First-principles data

| crystal | space group | case | functional | remark | calculated minimum direct energy gap [eV] | lab value |
|---|---|---|---|---|---|---|
| rhombohedral CdMgO6Sn2 | R3, No. 146 | at 2.5 GPa | HSE06@PBE | - | 3.523 | - |
| KNbO3 | Pm-3m | -1.5% biaxial strain in the (110) plane | WC | - | 2.085 | - |
| tetragonal ordered Cs0.5K0.5F | P4/mmm, No. 123 | - | GGA-PBE | - | 5.148 | - |
| orthorhombic ordered Mg0.5Zn0.5O | Pmm2, No. 25 | - | HSE06@PBE | - | 3.342 | Mg0.5Zn0.5O (alloy, P63mc): band gap 4.5 eV (film) |
| rhombohedral BiAlO3 | R3c | -1% biaxial strain in the (0001) plane | RPBE | - | 3.081 | - |
| orthorhombic AsClGaLi | I2_12_12_1, No. 24 | - | GGA-PBE | - | 1.195 | - |
| Si3Ge2Sn | Imm2 | -2.4% biaxial strain in the (001) plane | GGA-PBE | doubtful: the gap is so narrow that the bands may be crossed or inverted | 0.173 | - |
| NaCl-type MgSe | - | - | HSE06@PBE | - | 3.370 | MgSe (zinc blende, F-43m): band gap 4.05 eV (300 K) |
| Zn4SSe2Te | P3m1 | +2.4% biaxial strain in the (0001) plane | PW91 | - | 0.418 | - |
| orthorhombic CaO6SrTi2 | Amm2, No. 38 | - | mBJ | - | 3.352 | - |
| tetragonal ordered Sc0.5Al0.5N | P4/mmm, No. 123 | - | rSCAN | - | 1.055 | - |
| WMoS3Te | P3m1 | -0.8% biaxial strain in the (0001) plane | optB88-vdW | - | 1.284 | - |